Simulation summary

Sr3Mo2O9 in R-3c, no. 167 | LDA (remark: doubtful) | formation energy -2.92 eV per atom
BaSb2 in P21/m | LDA (remark: doubtful: it includes the strain energy of another functional's geometry) | formation energy -0.75 eV per atom
Sn3C in P3m1 | vdW-DF-C09 | formation energy 0.54 eV per atom
KNaPdH4 in I-4m2, no. 119 | PBE | formation energy -0.25 eV per atom
TiTa in Cmmm, no. 65 | PBEsol | formation energy 0.06 eV per atom
TiN (titanium nitride) in P63/mmc, no. 194 | MACE-MPA-0 (machine-learned potential) | formation energy -1.51 eV per atom [experiment: TiN (Fm-3m): formation enthalpy -338.1 kJ/mol (298 K)]
InGaSe3 in P63/mmc, no. 194 | PBEsol | formation energy -0.37 eV per atom
ordered Y3Sc0.5In0.5N4 in C2/m, no. 12 | SevenNet-l3i5+D3(BJ) (machine-learned potential) | formation energy -1.64 eV per atom
ZrSi4C3Ge2 in P3m1, no. 156 | PBE (remark: doubtful: it includes the strain energy of another functional's geometry) | formation energy -0.01 eV per atom
B2 CoAl in Pm-3m | WC | formation energy -0.62 eV per atom [experiment: formation enthalpy -26.4 kcal/mol (CsCl type)]
Co3SeSi2S in R3m, no. 160 | LDA (remark: doubtful: it includes the strain energy of another functional's geometry) | formation energy -0.28 eV per atom
NbV6Ru6B8 in P6/m, no. 175 | PBE | formation energy -0.59 eV per atom
Na2TaNbO6 in Fm-3m | PBE | formation energy -2.59 eV per atom
CoNi2GeSi2 in Pm | PBEsol | formation energy -0.46 eV per atom
ordered Hf0.25Zr0.75O2 in Pmm2, no. 25 | r2SCAN+D3(BJ) (remark: doubtful: it includes the strain energy of another functional's geometry) | formation energy -3.77 eV per atom
IrSi (iridium monosilicide) in P213, no. 198 | MACE-MPA-0 (machine-learned potential) | formation energy -0.60 eV per atom [experiment: IrSi (Pnma): formation enthalpy -127.6 kJ/mol, or -0.6612 eV/atom (powder, high-temperature mixing calorimetry)]
ordered LaNi4In0.5Ga0.5 in P-6m2, no. 187 | LDA | formation energy -0.34 eV per atom
AuCrS2 in P-3m1, no. 164 | PET-OMat-S (machine-learned potential) | formation energy -0.22 eV per atom
Zn3SSeTe in P3m1 | PBEsol | formation energy -0.57 eV per atom
PbHgSe2 in P3m1, no. 156 | r2SCAN+rVV10 | formation energy -0.29 eV per atom
ZrSi3C2Ge2 in P3m1, no. 156 | PBE | formation energy 0.08 eV per atom
Pb5SSe2Te2 in R3m | revTPSS (remark: doubtful: it includes the strain energy of another functional's geometry) | formation energy -0.49 eV per atom
Ba2ScBiO6 in P4/mmm, no. 123 | PBE | formation energy -2.36 eV per atom
Ta3Al in Pm-3n, no. 223 | PET-OMAD-S (machine-learned potential) | formation energy -0.13 eV per atom [experiment: Ta3Al (phase not stated): formation enthalpy -37.2 kJ/mol (298 K, Knudsen effusion mass spectrometry)]
CdZn3Se2Te2 in Pm | MACE-MPA-0 (machine-learned potential) | formation energy -0.57 eV per atom
β-germanium telluride | SCAN | formation energy -0.04 eV per atom [experiment: GeTe (R3m): formation enthalpy -49.5 kJ/mol, or -0.2565 eV/atom (powder, 298 K)]
ZnAl2CGe in P3m1, no. 156 | PBEsol (remark: doubtful: it includes the strain energy of another functional's geometry) | formation energy 0.32 eV per atom
CuCoSeTe, ultrathin sheet | rSCAN | formation energy -0.08 eV per atom
NiP2GeSe6 in C2, no. 5 | LDA (remark: doubtful: it includes the strain energy of another functional's geometry) | formation energy -0.09 eV per atom
PbTi2SnS6 in P4/mmm | PBEsol (remark: doubtful: it includes the strain energy of another functional's geometry) | formation energy -0.77 eV per atom
fluorite-type nickel disilicide | r2SCAN | formation energy -0.35 eV per atom [experiment: formation enthalpy -94.5 kJ/mol, or -0.326 eV/atom (298 K)]
ordered W0.5Mo0.5VO5 in P-4, no. 81 | PBEsol | formation energy -2.18 eV per atom